First-principles data

formula; space group; case; functional; volume [Å³ per atom]; experiment
rhombohedral COS; R3m, no. 160; -; r2SCAN+D3(BJ); 20.4; -
trigonal Hg3SSe2; P3m1, no. 156; at 4 GPa; LDA; 25.3; -
orthorhombic MgGeZn2O4; Pmm2, no. 25; -; r2SCAN+rVV10; 13.1; -
hexagonal ordered Hf0.75Zr0.25; P-6m2, no. 187; -; HSE; 22.9; -
cubic TiAuAl; F-43m, no. 216; -; OFR2; 18.3; -
tetragonal Ni3Sb; I4/mmm, no. 139; -; r²SCAN; 12.6; Ni3Sb (Pmmn): volume 13.02 Å³/atom (diffraction)
tetragonal V2Al; I4/mmm, no. 139; -; HSEsol; 13.6; -
tetragonal zircon BiVO4; I41/amd, no. 141; -0.8% biaxial strain in the (001) plane; GGA-PBEsol; 14.1; unstrained BiVO4 (I41/amd): volume 14.63 Å³/atom (diffraction)